Simulation summary

| Compound | Space group | Case | experiment | Theory | Remark | Result |
|---|---|---|---|---|---|---|
| NiRuSi4 | P4/mmm, no. 123 | - | - | LDA | - | formation energy from the elements -0.4 eV atom⁻¹ |
| HgBeS2 | R3m, no. 160 | - | - | GW (G0W0@PBE) | - | calculated band-gap energy 1.6 eV |
| Pb2ZrSnO6 | Fm-3m | at 7.5 GPa | - | GGA-PBEsol | - | lattice constant a 8.103 Å; volumetric mass density 8.994 g/cm3; average nearest-neighbor distance 2.186 Å; d_min(Pb–any atom) 2.865 Å |
| Al2NiPt | P2_1, no. 4 | - | - | MACE-MPA-0 (machine-learned potential) | - | mean atomic volume 14 Å³ per atom |
| ordered Ga0.2Al0.8As | Cm, no. 8 | uniaxial [001] strain of -3% | - | GGA-PBEsol | - | hole effective mass (harmonic mean over directions) 0.212 m_0; total energy per atom referenced to zero strain 8.157 meV per atom; uniaxial stress (tension positive) -3.746 GPa |
| SnSi2C3 | P3m1, no. 156 | - | - | MACE-MPA-0 (machine-learned potential) | - | single-crystal elastic constant C44 93.48 GPa |
| SnO2 | P42/nmc | - | SnO2 (P42/mnm): highest zone-centre phonon 781 cm⁻¹ (Raman) | GGA-PBE | without LO-TO splitting | maximum zone-center phonon frequency (no LO-TO splitting) 682 cm^-1 |
| Ti3MoCN3 | Amm2 | -2% biaxial strain in the (001) plane | - | r²SCAN | - | calculated band-gap energy 0.0 eV |